First-principles data

In experiments on PbCsI3 (Pnma), the volume is 44.51 Å³/atom (295 K, diffraction). Within SCAN, gamma-PbCsI3 (#62) is found to have an average volume per atom of 48.2 Å³ per atom.
Experimentally, NbInSr2O6 (P21/c) has a volume of 13.36 Å³/atom (diffraction). monoclinic double perovskite NbInSr2O6 was studied in revPBE+D3, where its average volume per atom equals 13.5 Å³ per atom.
In the lab, InAs (F-43m) shows a volume of 27.79 Å³/atom (diffraction). zinc-blende InAs (F-43m) was studied in revPBE+D3, where its average volume per atom equals 28.2 Å³ per atom.
When GeS (Pnma) is measured, the volume is 20.54 Å³/atom (diffraction). Within optB86b-vdW, orthorhombic GeS (Pnma) is found to have an average volume per atom of 20.7 Å³ per atom.